1. merenskyite (PdTe₂), -0.75% strain applied along the [0001] axis: AM05 mean atomic volume 24.2 Å³ per atom [experiment: unstrained PdTe2 (P-3m1): volume 23.90 Å³/atom (113 K, diffraction)]
2. monoclinic S₃Sb₂ (P2₁/c, no. 14), under biaxial strain of -0.8% in the (010) plane: rVV10 lowest Γ-point phonon frequency excluding acoustic modes (imaginary reported as negative) 25.16 1/cm
3. tetragonal BGaLi₂O₄ (I-4, no. 82): MACE-MPA-0 (machine-learned potential) formation energy from the elements -2.31 eV/atom
4. Pb2SrS3 (P-3m1), on the lattice of Ba2SrS3: MS0 calculated minimum direct band gap 1.682 eV
5. rhombohedral COZr₂ (R-3m, no. 166), +0.5% strain applied along the [0001] axis: r²SCAN near-Fermi-level density of states (DOS, window half-width ≈ 0.2 eV) 0.283 states/eV per atom, Fermi velocity averaged over the Fermi surface 6.700 10⁵ m/s, Drude plasma energy ħω_p averaged over directions 5.806 eV, in-plane Drude plasma frequency 6.672 eV, Drude plasma frequency for light polarized along c 3.480 eV, direction-averaged ρλ 12.31 10⁻¹⁶ Ω m²
6. Cd3MgSeTe3 (R3m): GGA-PBEsol calculated minimum direct band gap 0.430 eV
7. HfNbV2C4 (Pmm2): GGA-PBEsol (remark: without LO-TO splitting) top zone-centre optical mode 708 1/cm
8. tetragonal Al₂S₃ (I4₁md, no. 109): GGA-PBEsol (remark: doubtful: two programs disagree under PBEsol) directionally averaged lattice thermal conductivity κ_L at 300 K 5.189 W/m·K, 300 K lattice thermal conductivity (LTC) transverse to the c axis 5.356 W/m·K, orientation-averaged phonon thermal conductivity at 300 K for isotopically pure material 5.209 W/m·K
9. CsCl-type AlFe: EAM (force field) mean atomic volume 13.5 Å³ per atom [experiment: volume 12.32 Å³/atom (diffraction)]
10. hexagonal ordered Ba₂.₅Sr₀.₅BPO₃ (P-6m2, no. 187): GGA-PBEsol total (electronic + ionic) dielectric constant 15.5
11. rhombohedral ordered Sc₀.₅Al₀.₅N (R3m, no. 160), under biaxial strain of -2% in the (11-20) plane: AM05 calculated minimum direct band gap 3.030 eV
12. cubic AuCuMgTi (F-43m, no. 216), with the lattice vectors of MgTiAuAg: HSE calculated electronic band gap 0.00 eV
13. trigonal Pb₅SnTe₆ (P-3m1, no. 164): PET-MAD-S 1.6 (machine-learned potential) elastic stiffness constant C44 36.54 GPa, Poisson's ratio ν_H in the Hill approximation 0.275, longitudinal wave speed c_L in a polycrystal 2.927 km/s, polycrystalline shear wave velocity 1.630 km/s, Debye temperature Θ_D from the average sound velocity 165.7 K
14. trigonal Al₆As₂PSb₃ (P3m1, no. 156): GGA-PBEsol (remark: without LO-TO splitting) top zone-centre optical mode 424 1/cm
15. trigonal InPd₉Sb₂ (P-3m1, no. 164), strained +4.5% in shear between [0001] and [1-100]: r²SCAN (remark: without LO-TO splitting) top zone-centre optical mode 202 1/cm
16. tetragonal BaFSe₂Y (P4/mmm, no. 123), under biaxial strain of -1% in the (001) plane: r²SCAN (remark: without LO-TO splitting) top zone-centre optical mode 419 1/cm